Simulation summary

HSE run on ordered ZnSe0.5Te0.5 (Pmm2) finished: theoretical largest gap near E_F = 1.740 eV, theoretical occupied-unoccupied gap = 1.740 eV; vs expt.: ZnSe0.5Te0.5 (alloy, F-43m): band gap = 2.3 eV
M11 run on Mg3N2 (P6_3/mmc), P incorporated on the N sublattice (PN) (6-fold site), 1 in every 28 substituted finished: theoretical largest gap near E_F = 7.846 eV, theoretical occupied-unoccupied gap = 7.846 eV; vs expt.: undoped Mg3N2 (anti-bixbyite, Ia-3): band gap = 2.8 eV
HSE run on wolframite-type O4ScTa (P2/c), Ir incorporated on the Sc sublattice (IrSc), 1 in every 8 substituted finished: theoretical largest gap near E_F = 3.510 eV, theoretical occupied-unoccupied gap = 3.510 eV
M08-HX run on Ag2CdSiS4 (Pmn21) finished: theoretical largest gap near E_F = 4.560 eV, theoretical occupied-unoccupied gap = 4.560 eV; vs expt.: band gap = 2.56 eV (powder, diffuse reflectance)